Computed values

- HfCrTaN3 (P3m1): LDA average volume per atom 9.8 A^3/atom
- Mg4Zn3O7 (C2/m), ordered, space group C2/m, 43% unlike pairs: PBEsol average volume per atom 9.5 A^3/atom
- Fe2IrNi5 (I4/mmm), at 16 GPa: PBE average volume per atom 11.0 A^3/atom
- BaInBO3F2 (P-62c): r2SCAN average volume per atom 13.3 A^3/atom
- MoSi2-type Au2Al, at a pressure of 8 GPa: SevenNet-0 (machine-learned potential) average volume per atom 16.1 A^3/atom
- YLuO3 (P3m1): PBEsol average volume per atom 12.7 A^3/atom
- CoZrN2Cl (F222), +1.2% biaxial strain parallel to (001): PBEsol average volume per atom 14.8 A^3/atom
- GaS (R-3m), uniaxial strain ε = -2% along [1-100]: PET-MAD-S 1.6+D3(BJ) (machine-learned potential) average volume per atom 21.2 A^3/atom; vs experiment: unstrained GaS (P63/mmc): volume = 21.57 Å³/atom (diffraction)